* AgCd2CCl (P4/mmm, #123), under +0.75% shear between [100] and [001]: B3LYP theoretical energy gap 1.91 eV
* SnSiO4 (R-3m, #166): HSE06@PBE theoretical energy gap 3.51 eV
* CdHg2S3 (P3m1, #156), in the CdHg2Se3 lattice: HSE theoretical energy gap 0.65 eV
* GeTiO4 (Cmmm, #65), in the GeSiO4 lattice: HSE theoretical energy gap 3.25 eV
* AlSi2TaO8 (I-4m2, #119): GGA-PBEsol theoretical energy gap 3.83 eV
* cubic zirconium(IV) oxide: GGA-PBEsol theoretical energy gap 3.34 eV [observed: band gap = 5.8 eV (cubic fluorite, indirect)]
* Ca2MgF6 (P-3m1, #164): HSE06@PBE theoretical energy gap 8.48 eV
* CdZnSSe (P3m1, #156), (0001) in-plane biaxial strain of +2%: GW (G0W0@PBE) theoretical energy gap 1.31 eV [observed: Cd0.5Zn0.5S0.5Se0.5 (wurtzite, P63mc): band gap = 2.45 eV (film, 300 K, optical transmission)]
* ZrPdS4 (P2/m, #10): HSE theoretical energy gap 0.63 eV
* NaKTaNbO6 (R3, #146): PBE0 theoretical energy gap 4.40 eV
* BaAg2SnS4 (I222, #23): PBE0@PBE theoretical energy gap 2.08 eV [observed: band gap = 1.77 eV (orthorhombic, single crystal)]
* Zr3O (P6322, #182), -1% uniaxial deformation along [11-20]: GGA-PBE theoretical energy gap 0.00 eV
* Sn2GeSeTe2 (P-3m1): SCAN theoretical energy gap 0.00 eV
* In5GaP6 (Pm, #6), -3% uniaxial deformation along [010]: LDA theoretical energy gap 0.50 eV
* K5LiS6 (Amm2, #38): HSE06@PBE theoretical energy gap 2.41 eV
* HfTi3O8 (Cm, #8), under +2.4% shear between [001] and [010]: HSE theoretical energy gap 4.47 eV